DFT results

With r²SCAN, we obtain for Nb4AsP3 (C2) (+2.25% biaxial strain in the (010) plane, other dimensions held) a calculated E$_{gap}$ of 0.0 eV.
With RPBE, we obtain for HfSiO4 (I-4m2) (+1.5% biaxial strain in the (001) plane, other dimensions held) a ΔE vs. the undeformed cell of 6.095 meV/atom and a mean in-plane stress (negative in compression) of 5.341 GPa.
Calculations on trigonal CaCd$_{3}$O$_{6}$Zn$_{2}$ (P3m1, #156) with MACE-MPA-0 (machine-learned potential) yield a bulk modulus B of 92 GPa.
With r²SCAN, we obtain for monoclinic Al$_{3}$As$_{4}$B$_{5}$N$_{4}$ (Cm, #8) (remark: doubtful: it includes the strain energy of another functional's geometry) a formation energy from the elements of -0.3 eV per atom.
As measured, GaP0.5As0.5 (alloy, F-43m) has a smallest direct gap of 2.04 eV (polycrystal, 1e+17 carriers per cm³, 300 K, electroreflectance). With GW (G0W0@PBEsol), we obtain for monoclinic AsGa$_{2}$P (Cm, #8) (ε = +1.6% along [001], all other strain components zero) a calculated minimum direct band gap of 1.557 eV.
With PBEsol, we obtain for Hf3Nb2Mo3N8 (Pm) (+1.5% uniaxial strain along [100]) a V/N of 11 Å3/atom.
Calculations on CuZn3Sn2 (Pmm2) (+0.5% biaxial strain in the (100) plane) with PBEsol yield a distance from Cu to its farthest first-shell neighbor of 2.894 Å and a (100) out-of-plane strain of -0.288 %.
In the lab, AlN (P63mc) shows a = 3.11, c = 4.98 Å (wurtzite, 298 K, ultrafine powder, X-ray diffraction) and a density of 3.255 g/cm³. Calculations on 2H-AlN with PBE yield an a-axis lattice constant of 3.132 Å, a c-axis length of 5.024 Å, a mass density of 3.189 g/cm3, an average nearest-neighbour interatomic distance of 1.904 Å, a minimum distance from N to its nearest neighbors of 1.904 Å and a distance from N to its farthest first-shell neighbor of 1.916 Å.
With r²SCAN, we obtain for tetragonal CaO$_{3}$Ti perovskite (ε = -3% along [110], all other strain components zero) an average nearest-neighbour interatomic distance of 2.022 Å, a minimum distance from O to its nearest neighbors of 1.904 Å and a distance from O to its farthest first-shell neighbor of 1.951 Å.
Calculations on rhombohedral GeSe (+1% equibiaxial strain in (0001)) with PBE yield a ΔE vs. the undeformed cell of 1.377 meV/atom and a mean in-plane stress (negative in compression) of 0.937 GPa.
With PBE, we obtain for Sc2GaAlO6 (R3) a lowest optical-branch frequency at the BZ center (negative for an imaginary mode) of 180.7 cm⁻¹.
In experiments on ZnS (8-layer polytype, P63mc), the volume is 19.71 Å³/atom (diffraction). With PET-MAD-S 1.6 (machine-learned potential), we obtain for ZnS (P6422) a V/N of 18 Å3/atom.
With AM05, we obtain for hexagonal NTa (P$\bar{6}$2m, #189) a DOS near E$_{F}$ (about ±0.2 eV) of 0.096 states/eV per atom.
With HSEsol, we obtain for alpha-MnS (at 12 GPa) (remark: not the ground state) a calculated E$_{gap}$ of 0.0 eV.
Calculations on BaSnTi2O6 (Amm2) with WC yield a V/N of 13 Å3/atom.
Experimentally, NiO4W (monoclinic wolframite, P2/c) has a band gap of 3.0 eV (powder, 300 K, optical absorption). With PBE, we obtain for monoclinic NiO$_{4}$W (P2/c, #13) (without spin polarization) a calculated E$_{gap}$ of 0.0 eV.